Computed values

PBEsol predicts that Ga4BP5 (R3m) has a hole mass (harmonic mean over directions) of 0.224 m_e. r2SCAN+D3(BJ) gives WSe2 (P-6m2) (+3% biaxial strain in the (0001) plane, other dimensions held) a hole mass (harmonic mean over directions) of 0.784 m_e, an energy relative to the unstrained cell of 26.29 meV/atom and a mean in-plane stress, positive in tension of 6.343 GPa. As measured, WSe2 (monolayer, P63/mmc) has a hole mass of 0.45 m_e (monolayer, temperature dependence of Shubnikov-de Haas oscillation amplitude). PBEsol gives triclinic Ga2TeSe2 (P1, no. 1) (+2.4% biaxial strain in (001), no Poisson relaxation) a hole mass (harmonic mean over directions) of 0.286 m_e, an energy relative to the unstrained cell of 5.990 meV/atom and a mean in-plane stress, positive in tension of 1.531 GPa. vdW-DF-cx predicts that tetragonal AgCa2AlTe4 (I-42m, no. 121) has a hole mass (harmonic mean over directions) of 2.143 m_e. MS1 gives monoclinic ordered Ag2Si0.5Ge0.5S3 (Cm, no. 8) (pressure: 2 GPa) a hole mass (harmonic mean over directions) of 0.984 m_e. LDA predicts that rhombohedral ZnAl4As4S (R3m, no. 160) (ε_biax = -2.4% in the (0001) plane) has a hole mass (harmonic mean over directions) of 0.293 m_e. GLLB-SC predicts that monoclinic ordered MgGeP1.5As0.5 (C2, no. 5) has a hole mass (harmonic mean over directions) of 0.316 m_e. HSE06 predicts that orthorhombic TlVF8 (Amm2, no. 38) (remark: doubtful) has a hole mass (harmonic mean over directions) of 0.835 m_e. r²SCAN predicts that triclinic CsRbLi2SnO4 (P-1, no. 2) (remark: doubtful) has a hole mass (harmonic mean over directions) of 6.157 m_e. PBEsol gives tetragonal Na2AlH5 (P4/mmm, no. 123) (ε_biax = +3.6% in the (110) plane) a hole mass (harmonic mean over directions) of 0.923 m_e, a median energy of the optical transitions of 6.519 eV, an energy relative to the unstrained cell of 4.524 meV/atom and a mean in-plane stress, positive in tension of 1.703 GPa. HLE17 gives orthorhombic AgCNTe (Pnnm, no. 58) a hole mass (harmonic mean over directions) of 0.639 m_e and a median energy of the optical transitions of 5.956 eV. HISS predicts that triclinic C9H11ClN2O (P-1, no. 2) (pressure: 0.5 GPa) (remark: doubtful) has a hole mass (harmonic mean over directions) of 1.641 m_e.